* trigonal Pb2CGe in P3m1: GGA-PBE elastic stiffness coefficient c44 18.69 GPa, Poisson's ratio (Voigt–Reuss–Hill average) 0.321, aggregate compressional wave velocity VP 3.074 km/s, transverse acoustic velocity vT in polycrystalline form 1.579 km/s, Debye temperature ΘD from the average sound velocity 176.7 K
* monoclinic W3ReS4Te4 in Pm: r²SCAN+D3(BJ) average Re-site bond length (8 nearest neighbors) 2.616 Å
* orthorhombic ordered Sn0.5Si0.5O2 in Cmmm, under biaxial strain of -1.6% in the (100) plane: DFT-LDA static k value 11
* FePtNi2 in Pmm2, +1.5% uniaxial strain along [100]: SevenNet-l3i5 (machine-learned potential) E_strain 1.389 meV/atom, uniaxial stress σ (positive in tension) 2.412 GPa
* MgAl2H8 (magnesium aluminum hydride), two-dimensional (2D) nanosheet, +1% in-plane biaxial strain: HSE06 hybrid DFT ionization potential (IP) 8.7 eV
* hexagonal PbCdS2 (lead cadmium sulfide) in P-6m2: HSE06 hybrid DFT theoretical bandgap 0.0 eV
* β-Si3N4, under biaxial strain of -2% in the (10-10) plane: GGA-PBE me* 0.67 m_e; vs experiment: Si3N4 (amorphous): electron mass = 0.5 m_e (film, approximate value)
* trigonal Cd2ZnSe3 (cadmium zinc selenide) in P3m1: GW (G0W0 from LDA) theoretical bandgap 1.2 eV; vs experiment: Cd2ZnSe3 (alloy, P63mc): band gap = 1.99 eV (295 K, photoluminescence)
* rhombohedral ordered Sn0.2Si0.8C in R3m, under biaxial strain of +1.2% in the (11-20) plane: GGA-PBEsol atomic volume 12 Å³ per atom
* tetragonal Tl2NiSnTe4 (thallium nickel tin telluride) in I-42m: PET-OMat-S (machine-learned potential) (remark: doubtful: it relaxed to a cell whose proportions differ from the given one's by over 8%) formation energy -0.1 eV atom⁻¹
* tetragonal Sr2RuNbO6 (strontium ruthenium niobium oxide) in P4/mmm: SevenNet-l3i5 (machine-learned potential) elastic stiffness coefficient c44 52.03 GPa, Poisson's ratio (Voigt–Reuss–Hill average) 0.321, aggregate compressional wave velocity VP 6.592 km/s, transverse acoustic velocity vT in polycrystalline form 3.384 km/s, Debye temperature ΘD from the average sound velocity 477.7 K
* monoclinic B2NP in Cm: HSE06 hybrid DFT theoretical bandgap 0.0 eV